Calculated properties

At the PET-MAD-S 1.6 (machine-learned potential) level, ordered MgS<sub>0.8</sub>Te<sub>0.2</sub> (R3m, rhombohedral) shows an average volume per atom of 25 Å^3/atom.
According to PET-MAD-S 1.6 (machine-learned potential), ordered Hf<sub>0.5</sub>Ti<sub>0.5</sub>Ge (Cmmm, orthorhombic) has an average volume per atom of 17 Å^3/atom.
At the PBE level, AlB2-type chromium diboride (at 8 GPa) shows an average volume per atom of 7 Å^3/atom. When CrB2 (P6/mmm) at ambient pressure is measured, the volume is 7.82 Å³/atom (diffraction).
At the PBEsol level, CuPbPF (P4/mmm, tetragonal) shows an average volume per atom of 18 Å^3/atom.
At the r2SCAN level, C15 HfNi2 (Fd-3m) shows an average volume per atom of 13 Å^3/atom. Experiment gives it a volume of 13.72 Å³/atom (diffraction).
According to rev-vdW-DF2, diamond cubic Si (Fd-3m) has an average volume per atom of 20 Å^3/atom. As measured, it has a volume of 20.02 Å³/atom (298 K, diffraction).
At the PBEsol level, K<sub>3</sub>ClBr<sub>2</sub> (P3m1, trigonal) (31% unlike-species pairs, P3m1 ordering) shows an average volume per atom of 34 Å^3/atom.
At the PBEsol level, Nb3W3Co6Pt (Cm) shows an average volume per atom of 13 Å^3/atom.
According to SCAN, ordered GaP<sub>0.5</sub>As<sub>0.5</sub> (P3m1, trigonal) has an average volume per atom of 22 Å^3/atom.
According to PBEsol, HgInO (Pmmm, orthorhombic) (at 15 GPa) has an average volume per atom of 16 Å^3/atom.
According to PET-MAD-S 1.6 (machine-learned potential), ordered Sn<sub>0.5</sub>Si<sub>0.5</sub>C (P3m1, trigonal) (38% unlike-species pairs, P3m1 ordering) has an average volume per atom of 13 Å^3/atom.
At the SevenNet-0 (machine-learned potential) level, bismuth ferrite (BiFeO<sub>3</sub>) (R3m, rhombohedral) shows an average volume per atom of 14 Å^3/atom. As measured, BiFeO3 (R3c) has a volume of 12.40 Å³/atom (10 K, diffraction).
At the rigid-ion Morse (force field) level, SnMg<sub>2</sub>GeO<sub>6</sub> (R3, rhombohedral) ([11-20] axis strained uniaxially by +1%) shows an average volume per atom of 11 Å^3/atom.
At the LDA level, CdSnO2 (P4/nmm) shows an average volume per atom of 15 Å^3/atom.
According to PBE, delta-WN (P-6m2) has an average volume per atom of 10 Å^3/atom. As measured, it has a volume of 10.23 Å³/atom (diffraction).
According to r2SCAN, NbZrHf<sub>4</sub>N<sub>6</sub> (P3m1, trigonal) has an average volume per atom of 11 Å^3/atom.
At the MEAM (force field) level, CoFe<sub>2</sub>Ni (P-6m2, hexagonal) shows an average volume per atom of 11 Å^3/atom.
According to PET-OMat-S (machine-learned potential), Ge<sub>4</sub>SSe<sub>2</sub>Te (Cm, monoclinic) has an average volume per atom of 24 Å^3/atom.
At the PBE level, Al<sub>6</sub>CuIr (P-6m2, hexagonal) (at 5 GPa) shows an average volume per atom of 15 Å^3/atom.
At the PBEsol level, scandium aluminate (ScAlO<sub>3</sub>) (R3c, rhombohedral) (biaxially strained by +0.8% in the (0001) plane) shows an average volume per atom of 10 Å^3/atom. Experiment gives unstrained ScAlO3 (Pnma) a volume of 9.30 Å³/atom (diffraction).
At the LDA level, CuSiO3 (Pmn21) (at 2 GPa) shows an average volume per atom of 11 Å^3/atom. Measurements on CuSiO3 (R-3) at ambient pressure find a volume of 15.50 Å³/atom (diffraction).
At the PET-OMAD-S (machine-learned potential) level, ZnCd<sub>2</sub>SeTe<sub>2</sub> (P3m1, trigonal) (biaxially strained by -0.8% in the (10-10) plane) shows an average volume per atom of 30 Å^3/atom.
At the PBEsol level, NiPt<sub>3</sub>Ge<sub>2</sub>Si<sub>2</sub> (Pm, monoclinic) (biaxially strained by +2% in the (100) plane) shows an average volume per atom of 15 Å^3/atom.
According to EAM (force field), Cu<sub>3</sub>AgCo<sub>4</sub> (I4/mmm, tetragonal) ([001] axis strained uniaxially by +1.6%) has an average volume per atom of 12 Å^3/atom.